Simulation summary

MoHf2N3 [P-3m1, #164], ε_biax = +2.4% in the (0001) plane / DFT-r2SCAN / out-of-plane strain ε⊥ for the (0001) orientation -2.564 %
4H-SiC [P63mc, #186], ε_biax = -0.5% in the (0001) plane / GFN1-xTB (tight binding) / V/N 11.2 A^3/atom; vs lab value: unstrained SiC (R3m): volume 10.33 Å³/atom (diffraction)
ordered AlAs0.5Sb0.5 [P4/mmm, #123] / TPSS / V/N 21.1 A^3/atom
AlCu [R-3m], +0.8% biaxial strain in the (10-10) plane / PET-MAD-S 1.6 (machine-learned potential) / V/N 13.5 A^3/atom; vs lab value: unstrained AlCu (C2/m): volume 14.03 Å³/atom (diffraction)
Sc2YN3 [Immm, #71], P = 4 GPa / DFT-PBE / lowest ω_opt(Γ) (< 0 if imaginary) 159.8 cm⁻¹
cubic perovskite SnSrO3, same cell size and shape as BaSnO3 / DFT-PBEsol / average distance from each atom to its closest neighbor 2.233 Å / avg. NN distance at the Sr site (12 neighbors) 2.917 Å
Sb4As3I3 [C2/m, #12] / PBE+D3(BJ) / min. Sb–1NN distance 2.799 Å / longest Sb bond length in the first coordination shell 3.581 Å
ordered Cd0.5Mg0.5Te [P-6m2, #187] / rev-vdW-DF2 / average DOS within approximately ±0.2 eV of the Fermi level 0.640 states/eV per atom
TiAl2 [Cmmm], -1.2% uniaxial strain along [100] / DFT-PBE / lowest ω_opt(Γ) (< 0 if imaginary) 219.8 cm⁻¹
HfTa2NbO8 [Imm2] / rSCAN / average DOS within approximately ±0.4 eV of the Fermi level 0.290 states/eV per atom
Pb4InTe5 [I4/mmm, #139], uniaxial strain ε = -3% along [100] / DFT-r2SCAN / V/N 33.7 A^3/atom
R8 Si [R-3], +1% biaxial strain in the (0001) plane / SevenNet-0 (machine-learned potential) / V/N 18.8 A^3/atom; vs lab value: unstrained Si (Fd-3m): volume 20.02 Å³/atom (298 K, diffraction)
TiCaO3 [R-3, #148] / DFT-r2SCAN / calculated band gap 4.15 eV; vs lab value: TiCaO3 (Pnma): band gap 3.2 eV (powder, 295 K, UV-vis absorption)
ordered Hf0.5Ti0.5CuGe [Cmmm, #65] / PET-MAD-S 1.6 (machine-learned potential) / V/N 15.2 A^3/atom
MgSn5O6 [P4mm, #99], ε_biax = -0.8% in the (001) plane / PBE+D3(BJ) / conduction-band effective mass 0.35 m_e
CrSSe [P3m1, #156], biaxially strained by -4.5% in the (0001) plane, cell otherwise fixed / rev-vdW-DF2 / net magnetization 0.68 μB per atom
GdK3F6 [P21/c, #14] / PBE+U / lattice constant a 6.446 Å / unit-cell edge length b 6.689 Å / length of lattice vector c 11.17 Å / angle β between the conventional lattice vectors a and c 124.3 deg; vs lab value: a = 6.376, b = 6.592 Å (single crystal, single-crystal X-ray diffraction, on the paper's own axes)
rocksalt CsI, ε_biax = +3% in the (001) plane / PBE+D3(BJ) (remark: without LO-TO splitting) / highest optical phonon frequency at Γ 69 cm⁻¹; vs lab value: unstrained CsI (Pm-3m): highest zone-centre phonon 63.71 cm⁻¹ (measured phonon dispersion)
ordered GeSe0.5Te0.5 [Pmn21, #31] / DFT (LDA) / hole effective mass (harmonic mean over directions) 0.241 m_e
B2 RuZr [Pm-3m, #221] / DFT-PBE / E_f -0.65 eV per atom; vs lab value: formation enthalpy -137 kJ/mol (calorimetry)
Mg2Zn3O5 [Cm] / DFT (LDA) / V/N 11.5 A^3/atom
CuCs3O [P63/mmc, #194] / PBE+D3(BJ) / calculated lowest direct bandgap 1.397 eV
AlNbTiC [P-3m1, #164], uniaxial strain ε = -3% along [0001] / DFT-r2SCAN / lattice constant a 3.097 Å / length of lattice vector c 26.92 Å / ρ_calc 5.341 g/cc / average distance from each atom to its closest neighbor 2.307 Å / min. C–1NN distance 2.103 Å / longest C bond length in the first coordination shell 2.193 Å
IrScSb [P-62m, #189] / PET-MAD-S 1.6 (machine-learned potential) / elastic constant C44 33.53 GPa / Poisson's ratio (Voigt–Reuss–Hill average) 0.365 / polycrystalline longitudinal elastic wave velocity vl 4.243 km/s / polycrystalline transverse sound velocity 1.956 km/s / θD from the mean sound velocity 246.0 K